Computed values

Task: estimate the BEEF-vdW result for tetragonal Nb8Ru3Zn in P4/mmm.
Answer: ΔEf -0.12 eV atom⁻¹

Q: What does BLYP give for Ir3Ni2Cu in P3m1 (remark: doubtful: it includes the strain energy of another functional's geometry)?
A: The ΔEf is 0.14 eV atom⁻¹.

Q: What does r²SCAN+rVV10+SOC give for CdAt2 in R-3m (remark: doubtful: it includes the strain energy of another functional's geometry)?
A: The ΔEf is -0.42 eV atom⁻¹.

Q: What does PET-OMat-S (machine-learned potential) give for tetragonal AlRu2Ti3 in P4/mmm?
A: The ΔEf is -0.59 eV atom⁻¹.

Q: What does vdW-DF-cx give for triclinic Au2BiF8Sr in P-1 (remark: doubtful: it includes the strain energy of another functional's geometry)?
A: The ΔEf is -2.17 eV atom⁻¹.

Q: What does PBEsol give for monoclinic ordered Ag3Al0.5In1.5 in Cm?
A: The ΔEf is 0.00 eV atom⁻¹.

Task: estimate the r2SCAN result for Hf3VO8 in R-3m.
Answer: ΔEf -3.44 eV atom⁻¹

Q: What does PET-OMAD-S+D3(BJ) (machine-learned potential) give for orthorhombic As4In7N2P in Imm2?
A: The ΔEf is 0.01 eV atom⁻¹.

Task: estimate the r2SCAN result for IrCoNiSi6 in Imm2.
Answer: ΔEf -0.46 eV atom⁻¹

Q: What does LDA give for hexagonal C4ScZr in P6/mmm?
A: The ΔEf is 0.45 eV atom⁻¹.

Task: estimate the PET-MAD-S 1.6 (machine-learned potential) result for CuZr in Cm.
Answer: ΔEf -0.15 eV atom⁻¹

Q: What does r2SCAN give for NbRhCoCu in F-43m?
A: The ΔEf is -0.15 eV atom⁻¹.

Task: estimate the SCAN+rVV10 result for tetragonal Al8Ge in I4/mmm.
Answer: ΔEf 0.02 eV atom⁻¹

Q: What does r2SCAN give for monoclinic GaS5SrTa in C2/c?
A: The ΔEf is -1.31 eV atom⁻¹.

Q: What does revTPSS give for hexagonal CSn in P63/mmc (remark: doubtful: it includes the strain energy of another functional's geometry)?
A: The ΔEf is 1.25 eV atom⁻¹.

Q: What does r2SCAN give for orthorhombic Al2BInP4 in Imm2?
A: The ΔEf is -0.03 eV atom⁻¹.

Task: estimate the optPBE-vdW result for triclinic C11H20N2S3 in P1 (remark: doubtful: it includes the strain energy of another functional's geometry).
Answer: ΔEf -0.12 eV atom⁻¹

Q: What does r2SCAN give for monoclinic BaHf2O7Zr in C2?
A: The ΔEf is -3.64 eV atom⁻¹.

Task: estimate the LDA result for hexagonal CaSSeZn in P63mc (remark: doubtful: it includes the strain energy of another functional's geometry).
Answer: ΔEf -1.24 eV atom⁻¹

Task: estimate the PBEsol result for rhombohedral C5Si4Ti in R3m.
Answer: ΔEf -0.19 eV atom⁻¹

Task: estimate the HSE06+D3(BJ) result for orthorhombic Se2Si in C2221 (remark: doubtful: it includes the strain energy of another functional's geometry).
Answer: ΔEf -0.31 eV atom⁻¹
In experiments on Se2Si (Ibam), the formation enthalpy is -180 kJ/mol (298 K, thermochemical tables).

Task: estimate the BEEF-vdW result for Ti8Cr in I4/mmm.
Answer: ΔEf 0.09 eV atom⁻¹

Task: estimate the r2SCAN result for tetragonal Br4CuIn in I-4.
Answer: ΔEf -0.90 eV atom⁻¹

Task: estimate the OFR2 result for cubic Al3Au8Mg4Si in Pm-3m (remark: doubtful: it includes the strain energy of another functional's geometry).
Answer: ΔEf -0.38 eV atom⁻¹

Q: What does PBEsol+D3(BJ) give for trigonal ordered In0.5Ga0.5Te in P3m1 (remark: doubtful: it includes the strain energy of another functional's geometry)?
A: The ΔEf is -0.19 eV atom⁻¹.

Task: estimate the r2SCAN result for rhombohedral Ba3S4Zn in R-3c.
Answer: ΔEf -2.05 eV atom⁻¹

Q: What does AM05 give for tetragonal Al2Nb5Ti in P-4m2?
A: The ΔEf is -0.19 eV atom⁻¹.

Task: estimate the PBEsol result for rhombohedral BiCs4Hg4Sb3Tl4 in R3m (remark: doubtful: the cell's symmetry or starting geometry may have kept it from a lower structure).
Answer: ΔEf -0.16 eV atom⁻¹

Q: What does SevenNet-l3i5 (machine-learned potential) give for monoclinic Cu4GeHfO8 in C2/m?
A: The ΔEf is -1.32 eV atom⁻¹.

Task: estimate the LDA result for rhombohedral C4TaWZr2 in R-3m (remark: doubtful: it includes the strain energy of another functional's geometry).
Answer: ΔEf -0.72 eV atom⁻¹

Q: What does PET-OMAD-S (machine-learned potential) give for tetragonal Cu2InSb in P4/mmm?
A: The ΔEf is 0.22 eV atom⁻¹.

Q: What does PBEsol give for Hg4SSe2Te in R3m?
A: The ΔEf is -0.16 eV atom⁻¹.